Computed values

Compound & Space group & System & Theory & Remark & Highest phonon wavenumber at q = 0 (without LO–TO splitting) [1/cm] & experiment \\
\hline
Na$_{2}$PtO$_{2}$ & Immm, No. 71 & +1.2% equibiaxial strain in (001) & PBE & without LO-TO splitting & 526 & - \\
W$_{2}$IrNi & Pmmm, No. 47 & - & PET-OMat-S (machine-learned potential) & without LO-TO splitting & 234 & - \\
BiTeI & - & sheet & r2SCAN & without LO-TO splitting & 154 & - \\
zinc blende indium monophosphide & F$\bar{4}$3m, No. 216 & uniaxial strain ∥ [111]: +2%, transverse dimensions constant & PBE+D3(BJ) & without LO-TO splitting & 293 & unstrained InP (zinc blende (B3), F-43m): highest zone-centre phonon 306.9 cm⁻¹ (confocal micro-Raman) \\